First-principles data

TeO3 (space group P63/mmc); DFT-r2SCAN; volume 14.7 Å³/atom; vs measured: TeO3 (R-3c): volume = 11.27 Å³/atom (diffraction)
trigonal Hg₂Ta₃Sc₂C₄ (space group P3̄m1), (0001)-oriented surface; DFT-r2SCAN; work function 4.22 eV
CuMg30MnO32 (space group P4/mmm); r²SCAN+U; formation energy -2.94 eV/atom
triclinic C₈O₁₅S (space group P1), substitutional N impurity at the O site; the study of a defect (r²SCAN+rVV10, against HSE06's band edges, with one trapped carrier's self-interaction removed); defect's formation energy in mid-gap, under the growth that favours it 2.16 eV
tetragonal Sn₄Ca₁₂NaSbTe₁₈ (space group P4mm), (110)-oriented surface; DFT-r2SCAN; ionization energy 4.21 eV
hexagonal YGd₃SrSi₃O₁₃ (space group P6₃); DFT-HSE06; computed least direct gap 6.44 eV
Cs2UO4 (space group I4/mmm), element: O; r²SCAN, with a core hole; mean O 1s binding energy with a core hole 528.20 eV; range of the O 1s binding energies over the sites 0.52 eV
spinel Fe₂CoO₄; r²SCAN+U; bulk modulus 183 GPa; vs measured: bulk modulus = 185.7 GPa
monoclinic Mo₃TiZn₄O₁₂ (space group Cm); DFT-r2SCAN; electronic permittivity by r2SCAN 5.80
tetragonal Rh₁₆Co₅Ge₇ (space group P4/mmm), (001)-oriented surface, slab: large; DFT-r2SCAN; adsorption energy of N by r2SCAN -0.63 eV; adsorption energy of O by r2SCAN 0.73 eV; adsorption energy of N less that of O by r2SCAN -1.35 eV
tetragonal PbBaS₂ (space group I4₁/amd); r²SCAN+rVV10; net magnetic moment 0.00 μB/atom
hexagonal Ga₂Rh₃Ca (space group P6/mmm), (202̄1)-oriented surface; DFT-r2SCAN; work function 4.13 eV
monoclinic NbHf₄C₄N (space group Cm); DFT-r2SCAN; density 11.96 g/cm³; energy above competing phases 10 meV/atom; cohesive energy 7.91 eV/atom; states at Fermi level 0.22 per eV per atom
trigonal Zn₂SrAs₂ (space group P3̄m1); DFT-r2SCAN; volume 22.4 Å³/atom
orthorhombic SrH₂F₄ (space group Fddd); a hybrid's calculation of manganese's light (HSE06 ΔSCF on r²SCAN+U's structure, scaled to measurement); energy of Mn²⁺'s emission 2.44 eV
NaMo2(PO4)3 (space group R-3c), (11-26) surface; r²SCAN+rVV10 (remark: perhaps lowered by a distortion); surface energy 1.15 J/m2
Li2PdAl (space group P42/mmc), (112) surface; RPA, on RPBE's structures; adsorption energy of CO in the RPA -0.57 eV
hexagonal Hf₉RbN₁₀ (space group P6₃/mmc); DFT-r2SCAN; formation energy -1.79 eV/atom
orthorhombic CuHf (space group Cmcm), (001)-oriented surface; DFT-r2SCAN; work function 4.03 eV
monoclinic NbTaHf₂Ba₃O₁₂ (space group Cm); HSE06 (on a learned potential's structures, which DFT didn't relax again where its forces were small, with any size correction from that potential's own relaxations, and in HSE06's lattice) (remark: here with no correction for the supercell's size); migration barrier for interstitial Cu along the easiest path, by HSE06 0.35 eV
rhombohedral WIn₂N₄ (space group R3̄), (213̄1)-oriented surface; DFT-r2SCAN; ionization energy 5.50 eV
monoclinic Sn₇Ga₁₅ScNiO₄₀ (space group Pm); r²SCANh; formation energy -1.94 eV/atom
trigonal Al₂Zn₁₂AgCs (space group P321); r²SCAN+rVV10; volume 18.4 Å³/atom
tetragonal Cu₉Na (space group P4/nmm); DFT-r2SCAN; bulk modulus 51 GPa